First-principles data

Zn2CrS4 (Cm) by r2SCAN+rVV10 => V/N 18.8 Å³ per atom
La2Fe3CoGe4 (C222) by DFT-r2SCAN => V/N 18.1 Å³ per atom
FeRu2Si (Fm-3m) by DFT-r2SCAN => V/N 12.7 Å³ per atom
SnTeO4 (C2/c) by r2SCAN+rVV10 => V/N 12.2 Å³ per atom
Ru2CaO6 (P-31m) by DFT-HSE06 => V/N 12.7 Å³ per atom
PtSi3 (R-3m) by DFT-r2SCAN => V/N 18.0 Å³ per atom
Cu2Bi2O5 (Ibam) by r2SCAN+rVV10 => V/N 13.3 Å³ per atom
Sc2Mg2Te5 (Cm) by r2SCAN+rVV10 => V/N 29.6 Å³ per atom
Hg2Ag2GeO5 (P-4) by r2SCAN+rVV10 => V/N 15.0 Å³ per atom
Ni3Sc6P4S2 (Cmcm) by DFT-r2SCAN => V/N 16.1 Å³ per atom
BaHfWO6 (Pnma) by DFT-r2SCAN => V/N 16.3 Å³ per atom
Hf2GaO4 (P1) by DFT-r2SCAN => V/N 13.0 Å³ per atom
SnBe2Ag2S5 (P1) by r2SCAN+rVV10 => V/N 19.4 Å³ per atom
Cu5Si3 (P21/m) by DFT-r2SCAN => V/N 13.3 Å³ per atom
Pd3Te2 (R32) by DFT-r2SCAN => V/N 21.5 Å³ per atom
VWN3 (R-3) by r2SCAN+rVV10 => V/N 10.1 Å³ per atom
Zn3BN3 (P63/mmc) by DFT-r2SCAN => V/N 11.6 Å³ per atom
Al2Co2Si (P-3m1) by DFT-r2SCAN => V/N 12.6 Å³ per atom
Li7O3 (P63/mmc) by DFT-r2SCAN => V/N 10.2 Å³ per atom
ReUO6 (P4/mmm) by r2SCAN+rVV10 => V/N 15.5 Å³ per atom
CrRuO5 (P-421m) by r2SCAN+rVV10 => V/N 11.0 Å³ per atom
Au2Sr3O4 (C2/m) by DFT-r2SCAN => V/N 18.6 Å³ per atom
Ga5Ge2 (C2/m) by DFT-r2SCAN => V/N 22.9 Å³ per atom
SnSr3OS4 (I-43m) by DFT-r2SCAN => V/N 25.3 Å³ per atom
Y2MnBBi (P2) by r2SCAN+rVV10 => V/N 21.5 Å³ per atom
RuAl2O5 (Cmcm) by DFT-r2SCAN => V/N 10.5 Å³ per atom
Sn3MoAs6 (R-3m) by r2SCAN+rVV10 => V/N 22.9 Å³ per atom
rock-salt NbC (Fm-3m), no spin by DFT-r2SCAN => V/N 11.2 Å³ per atom [experimental value: NbC (Fm-3m): volume = 11.16 Å³/atom (diffraction)]
La5P3Te (Cm) by DFT-HSE06 => V/N 31.5 Å³ per atom
Ag2RhSiSe5 (P-1) by r2SCAN+rVV10 => V/N 22.8 Å³ per atom
V3CrO8 (P1) by r2SCAN+U => V/N 9.8 Å³ per atom
SrCaAu2As2 (Imm2) by DFT-r2SCAN => V/N 24.1 Å³ per atom